At the PBE+D3(BJ) level, WSSe [R3m] shows a formation energy of -0.74 eV per atom.
At the DFT-PBEsol level, a (11-20)-oriented surface of wurtzite InN [P6_3mc] (5.3 Å slab) shows an average nearest-neighbor distance of 2.089 angstrom, a separation of the film's two opposite outermost atomic planes of 3.633 angstrom and a shortest interatomic distance of 2.063 angstrom.
At the DFT (r2SCAN) level, a neutral O vacancy (site 3 of 3) in MnAlO3 [P-1] (30-atom cell) shows a total magnetization of the cell of 0.000 μB and a largest local magnetic moment (spin contribution) of 3.654 μB.
According to hybrid DFT (HSE06), K substituting for Ba (K(Ba)) in barium calcium tungsten oxide Ba2CaWO6 [I4/m] (1/6 substitution) has a theoretical largest gap near EF of 3.968 eV, a theoretical ε(lowest unoccupied) − ε(highest occupied) of 0.000 eV, a total magnetization of the cell of 1 μB and a largest local magnetic moment (spin contribution) of 0.094 μB. In the lab, undoped Ba2CaWO6 (I4/m) shows an optical gap of 3.6 eV (at room temperature, from the onset of optical absorption).
According to PW91, a (001)-oriented surface of tin sulfide SnS2 [Fd-3m] (5.3 Å slab) has a VBM depth below vacuum of 5.99 eV. In experiments on SnS2 (2H polytype, hexagonal layered, P-3m1), the ionisation energy is 6.44 eV (single crystal, (001) face, 300 K, XPS valence band and secondary electron cut-off).
At the DFT-PBE level, Li substituting for Ni (Li(Ni)) in IrCo2Ni intermetallic [P3m1] (11.1% Li substitution) shows a lattice parameter along the a axis of 2.615 angstrom, a lattice constant c of 8.197 angstrom, an average of the 12 shortest interatomic distances from the doping site of 2.605 angstrom and a relative change in volume per atom of 0.046 %.
At the r2SCAN+rVV10 level, a two-dimensional structure of stibnite Sb2S3 (number of layers: 2) shows an electron affinity (EA) of 4.10 eV.
At the DFT (r2SCAN) level, CeAl3 intermetallic [Pm-3m] (remark: doubtful) shows a D(E) averaged from about 0.2 eV below to about 0.2 eV above EF of 1.477 states/eV per atom and a mean carrier speed at the Fermi energy of 2.120 10⁵ m/s.
According to SCAN, C substituting for P (C(P)) (next to 2 Ga and 2 In) in indium gallium aluminum phosphide In4GaAlP6 [Pm] (1/12 substitution) (remark: doubtful: it includes the strain energy of another functional's geometry) has a ΔE_sub of 3.50 eV.
At the HSE06@PBE level, a (11-20)-oriented surface of Sr2KAsI2 [P-6m2] (9.0 Å slab) shows an electron affinity (EA) of 2.18 eV.
At the DFT-PBEsol level, N substituting for C (N(C)) (site 6 of 6) in TiSiC2 [P3m1] (1/24 substitution) shows a ΔE_sub of -2.65 eV.
According to MACE-MPA-0 (machine-learned potential), Ag substituting for Pd (Ag(Pd)) in iron palladium silicide FePdSi4 [R-3m] (1/4 substitution) has a ΔE_sub of 2.19 eV.
According to DFT-PBEsol, Zn substituting for In (Zn(In)) (site 1 of 2) in copper indium telluride CuIn2Te4 [I-4] (1/10 substitution) has a lattice parameter along the a axis of 5.979 angstrom, a lattice constant c of 11.84 angstrom, an average of the 4 shortest interatomic distances from the doping site of 2.623 angstrom and a relative change in volume per atom of -1.586 %.
At the DFT (LDA) level, the neutral Ni self-interstitial (Ni(i)) in cobalt nickel silicide CoNi3Si8 [Pmmm] (24 atoms per supercell) shows a D(E) averaged from about 0.4 eV below to about 0.4 eV above EF of 0.241 states/eV per atom.
According to DFT (r2SCAN), Fe9CoPt2 [P2/m] has a lattice parameter along the a axis of 5.075 angstrom, a b-axis length of 4.146 angstrom and a lattice constant c of 7.149 angstrom.
According to rSCAN, a (11-20)-oriented surface of Mg3SSe2 [P3m1] (4.1 Å slab) has a VBM depth below vacuum of 6.40 eV.
At the DFT (LDA) level, a neutral B vacancy (site 1 of 2) in LiB4Ge [Pmmm] (24-atom cell, from the pure elements) (remark: doubtful: it includes the strain energy of another functional's geometry) shows a defect formation enthalpy ΔHf of 1.32 eV.
At the DFT-PBEsol level, the (100) surface of γ-TiCu [P4/nmm] (9.4 Å film) shows a D(E) averaged from about 0.2 eV below to about 0.2 eV above EF of 0.862 states/eV per atom.
According to PET-MAD-S 1.6 (machine-learned potential), a neutral Nb vacancy (V(Nb)) in Cr3Si-type Nb3Si (Nb-rich limit, 32-atom supercell) has a defect formation enthalpy ΔHf of 1.84 eV.
According to r2SCAN+D3(BJ), As substituting for Se (As(Se)) (site 1 of 2) in W2SSe2Te [P3m1] (1/8 substitution) has a theoretical largest gap near EF of 0.408 eV and a theoretical ε(lowest unoccupied) − ε(highest occupied) of 0.000 eV.
According to LAK, Cu6Br2FI3 [P31m] (remark: doubtful: it includes the strain energy of another functional's geometry) has a formation energy of -0.54 eV per atom.
According to WC, a (001)-oriented surface of hafnium zirconium oxide HfZrO4 [P2_1] (5.2 Å slab) has a VBM depth below vacuum of 4.35 eV.
According to WC, a (100)-oriented surface of cobalt zirconium silicide Co2ZrSi2 [I4/mmm] (7.4 Å slab) has a theoretical band gap of 0.00 eV.
At the DFT-PBE level, a (010)-oriented surface of Ni2GeSi [Pmn2_1] (10.7 Å slab) shows an average nearest-neighbor distance of 2.332 angstrom, a separation of the film's two opposite outermost atomic planes of 9.869 angstrom and a shortest interatomic distance of 2.270 angstrom.